First-principles data

We ran PBE on CuAu-type InMg (+2% biaxial strain in the (110) plane, other dimensions held) (remark: without LO-TO splitting) and found that its maximum zone-center phonon frequency (no LO-TO splitting) is 174 cm-1.
When Sn₅SiGe₆ in P31m (+1% biaxial strain in the (0001) plane) is calculated with PBE, the calculated band-gap energy is 0.00 eV.
We ran PBE on AlWMo2 in P2/m (+0.8% biaxial strain in the (100) plane) and found that its calculated band-gap energy is 0.00 eV.
When ZrTiO₄ (zirconium titanate) in Cmmm is calculated with r2SCAN (remark: doubtful), the me* is 0.93 m₀.
When WO3 in Pm-3m (+0.5% biaxial strain in the (001) plane) is calculated with r2SCAN (remark: doubtful), the hole conductivity effective mass (directional harmonic mean) is 1.670 m₀.
When perovskite RbMnF3 in Pm-3m (+2.4% biaxial strain in the (001) plane) is calculated with TPSS, the max. atomic spin moment ms is 4.498 μB.
Experiment gives Sn (I41/amd) a bulk modulus of 53 GPa. We ran GFN1-xTB (tight binding) on hexagonal diamond Sn in P63/mmc and found that its bulk modulus K is 58 GPa.
Experimentally, unstrained SnO2 (P42/mnm) has a band gap of 3.5 eV (approximate). We ran HSE06@PBE on rutile tin(IV) oxide (+3% biaxial strain in the (001) plane, other dimensions held) and found that its calculated minimum direct band gap is 2.414 eV.
We ran PET-OMat-S (machine-learned potential) on ScGa₂N₃ in P6₃mc and found that its atomic volume is 12.7 Å³ per atom.
We ran HSE06 on ZnY₂Se₄ in P3m1 (at 1.5 GPa) and found that its calculated band-gap energy is 1.17 eV.
When Sn₃C₂Ge in I4̄m2 is calculated with PBEsol, the volumetric mass density is 6.409 g/cm3, the average nearest-neighbor distance is 2.289 Å, the a is 3.800 Å, the lattice parameter c is 16.25 Å and the d_avg (Sn site to first-shell neighbours) is 2.241 Å.
When Rb₅PI₂ in P4/mmm (at 1 GPa) is calculated with PBE0@PBE, the calculated minimum direct band gap is 2.289 eV.
When AlFeLa₂O₆ in R3̄ (-1.2% uniaxial strain along [1-100]) is calculated with PBEsol (remark: doubtful: the run may have ended in a false, metastable or unconverged electronic or spin state), the total magnetic moment per atom is 0.10 μB/atom.
We ran MACE-MPA-0 (machine-learned potential) on AlB₂N₃ in Fmm2 (remark: doubtful: it includes the strain energy of another functional's geometry) and found that its ΔEf is -1.05 eV/atom.
We ran MS2 on zinc-blende carborundum (-1% biaxial strain in the (001) plane) and found that its strain-induced change in total energy is 3.634 meV/atom and its average in-plane stress (tensile positive) is -4.722 GPa.
Measurements on LiNbO3 (rhombohedral, R3c) find a formation enthalpy of -1342 kJ/mol (powder, 298 K, oxide melt solution calorimetry with thermochemical cycle). We ran RPBE on LiNbO₃ (lithium metaniobate) in C2/m (remark: doubtful: it includes the strain energy of another functional's geometry) and found that its ΔEf is -2.44 eV/atom.